## HfWTe4, nanosheet
HSE06 results
remark: doubtful: the gap is so narrow that the bands may be crossed or inverted
calculated band gap: 0.11 eV

## GeSi2N4 (space group P2_1/m), +0.8% axial strain in the [010] direction
HSE06@PBE results
calculated band gap: 5.13 eV

## ScLiS2 (space group R-3m), (0001) in-plane biaxial strain of -2%
PBEsol results
remark: without LO-TO splitting
highest zone-center phonon frequency: 379 cm⁻¹

## r-BN (space group R3m)
HSE06@PBE results
calculated smallest direct gap: 6.124 eV
observed: BN (hexagonal (layered), P63/mmc): smallest direct gap = 6.42 eV (film, 300 K, photocurrent excitation spectroscopy)

## TiHf2O6 (space group P-3m1)
r2SCAN results
density: 9.078 g/cm³
mean distance to the nearest neighbour: 2.111 Å
lattice constant a: 3.524 Å
lattice constant c: 8.518 Å
mean distance from the Ti site to its 8 nearest neighbours: 2.107 Å

## Ni2FeO3 (space group P-3m1), (10-10) in-plane biaxial strain of -0.8%
r²SCAN+rVV10 results
remark: not the ground state
net magnetic moment: 1.33 μB per atom

## HfSnSi2O8 (space group Immm)
MACE-MPA-0 (machine-learned potential) results
formation energy: -2.63 eV per atom

## Cd3F2Br2Cl2 (space group Fmmm), +2% axial strain in the [010] direction
r2SCAN results
volume: 28.9 Å³ per atom

## NbAs (space group I4_1md)
PBEsol results
lowest optical phonon at the zone centre (negative if imaginary): 147.1 cm⁻¹

## Sn3GeO8 (space group Pmmm)
r2SCAN results
volume: 11.5 Å³ per atom

## MnCd3As2I2 (space group P3m1), FM
LDA results
remark: doubtful
density of states within about 0.4 eV of the Fermi level: 0.222 states/eV per atom
spin polarisation near the Fermi level: -47.16 %

## Ba3Ti3O8 (space group C2/m), -1% uniaxial strain along [100]
PBE results
longest distance from O to its first shell of neighbours: 2.043 Å
mean transverse strain: 0.218 %

## CoNi2 (space group P-3m1)
r2SCAN results
lattice constant a: 2.454 Å
lattice constant c: 6.077 Å
density: 9.237 g/cm³
mean distance to the nearest neighbour: 2.454 Å
shortest distance from Ni to its first shell of neighbours: 2.454 Å
longest distance from Ni to its first shell of neighbours: 2.482 Å

## BiRb6As (space group P4/mmm), P = 4.5 GPa
PET-OMat-S (machine-learned potential) results
volume: 34.2 Å³ per atom

## AgNi (space group Pm-3m)
TPSS results
mean Fermi velocity: 2.438 10⁵ m/s
largest spin moment on one atom: 0.256 μB

## CoFeB2 (space group P2_1/m), (010) in-plane biaxial strain of -1.2%
PBEsol results
remark: doubtful: the average over energy may be far from the value at the Fermi level itself, and can even change the other way
density of states within about 0.2 eV of the Fermi level: 0.489 states/eV per atom

## Ga3LuTe4 (space group I422)
PBEsol results
density of states within about 0.2 eV of the Fermi level: 0.393 states/eV per atom

## PbSiGe2 (space group P3m1)
PET-MAD-S 1.6 (machine-learned potential) results
formation energy: 0.25 eV per atom

## MoWGe2Si2 (space group Cm), (010) in-plane biaxial strain of -1.2%
PBEsol results
volume: 13.9 Å³ per atom

## ScGa2AlN4 (space group P3m1), +3.6% biaxial strain in the (0001) plane, other dimensions held
LDA results
hole mass (harmonic mean over directions): 1.899 m_e

## Ruddlesden–Popper Ti2Sr3O7 (space group I4/mmm), (001) in-plane biaxial strain of -1%
PET-OMAD-S (machine-learned potential) results
volume: 12.5 Å³ per atom
observed: unstrained Ti2Sr3O7 (I4/mmm): volume = 12.92 Å³/atom (diffraction)

## HfSn2N4 (space group Pm)
PBE results
mean electron effective mass: 0.22 electron masses

## PbGeSi4 (space group P3m1)
PET-MAD-S 1.6 (machine-learned potential) results
shear modulus (Hill average): 37.82 GPa
Young's modulus (Hill average): 95.23 GPa
elastic constant C11: 117.2 GPa
elastic constant C12: 38.47 GPa
elastic constant C13: 35.57 GPa
elastic constant C33: 139.9 GPa

## Mo2WNbS8 (space group P-6m2), P = 0.5 GPa
LDA results
density of states within about 0.4 eV of the Fermi level: 0.185 states/eV per atom

## hexagonal LaCl3, (0001) in-plane biaxial strain of -0.8%
PET-MAD-S 1.6 (machine-learned potential) results
volume: 26.7 Å³ per atom

## ZnCdSe2 (space group R3m)
PBE+D3(BJ) results
volume: 25.4 Å³ per atom

## ZnCdS2 (space group P3m1)
HSE06@PBE results
calculated band gap: 2.21 eV

## BaCu2GeO4 (space group P-3m1)
PBEsol results
density of states within about 0.2 eV of the Fermi level: 0.658 states/eV per atom
spin polarisation near the Fermi level: -47.41 %
largest spin moment on one atom: 0.121 μB

## NiCoRu2 (space group P4/mmm)
PBE results
density of states within about 0.2 eV of the Fermi level: 1.507 states/eV per atom
spin polarisation near the Fermi level: -32.11 %
largest spin moment on one atom: 1.605 μB

## cinnabar-type HgSe (space group P3221), +1.5% biaxial strain in the (0001) plane
PET-MAD-S 1.6+D3(BJ) (machine-learned potential) results
energy relative to the unstrained cell: 1.233 meV/atom
mean in-plane stress, positive in tension: 0.472 GPa

## PdLaRbO3 (space group Imm2)
PBEsol results
remark: doubtful
hole mass (harmonic mean over directions): 1.881 m_e

## Cr2Ti2BaO9 (space group Pmmn)
r2SCAN results
largest spin moment on one atom: 2.170 μB